* SrPbF4 (R-3m, no. 166), +1% biaxial strain in the (0001) plane: MACE-MPA-0 (machine-learned potential) elastic strain energy 1.053 meV per atom, half-trace of the in-plane stress tensor (compression negative) 0.953 GPa
* HfSn2GeO8 (Pm, no. 6): r2SCAN+rVV10 (remark: without LO-TO splitting) top zone-centre optical mode 813 cm-1
* Ge2Sc2S5, sheet: GGA-PBEsol VBM depth below vacuum 5.93 eV
* NaLaGe2O6 (I-42m, no. 121), on the lattice of NaLaSn2O6: GGA-PBEsol (remark: doubtful: the gap is so narrow that the bands may be crossed or inverted) calculated E_g^dir 0.134 eV
* cubic perovskite yttrium monoaluminate: GGA-PBE lowest q = 0 optical phonon frequency ν_opt (minus sign if imaginary) -100.8 cm-1
* zincblende indium monoarsenide (F-43m, no. 216), +1% uniaxial strain along [111]: PET-MAD-S 1.6+D3(BJ) (machine-learned potential) lowest q = 0 optical phonon frequency ν_opt (minus sign if imaginary) 208.5 cm-1
* Ba2ZrSnO6 (Fm-3m, no. 225), at 5 GPa: B3LYP calculated E_g^dir 6.259 eV [measured: BaZr0.5Sn0.5O3 (alloy, Pm-3m) at ambient pressure: band gap = 4.2 eV (UV-vis diffuse reflectance at room temperature)]
* Ca2TiNbO6 (P4/mmm, no. 123): r²SCAN (remark: doubtful: it includes the strain energy of another functional's geometry) heat of formation -3.24 eV atom⁻¹
* Fe2SeTe (Pmmn): GGA-PBE density of states N(E) averaged over approximately E_F ± 0.2 eV 0.973 states/eV per atom, degree of spin polarisation around E_F -21.46 %, maximum local spin moment 1.595 Bohr magnetons
* AgAlMo2O8 (P2, no. 3), -3% biaxial strain in the (001) plane: GGA-PBE calculated E_g^dir 0.903 eV
* ScGe2SbTe5 (P3m1, no. 156), +1% uniaxial strain along [1-100]: rev-vdW-DF2 a 4.243 Å, lattice parameter c 17.02 Å, crystallographic density D_x 5.984 g/cm3, average nearest-neighbour interatomic distance 2.928 Å, shortest Sc–neighbor distance in the first coordination shell 2.889 Å, distance from Sc to its farthest first-shell neighbor 3.032 Å
* In2GaAlSe6 (Cm, no. 8): PBE0@PBE calculated band gap E_g 2.48 eV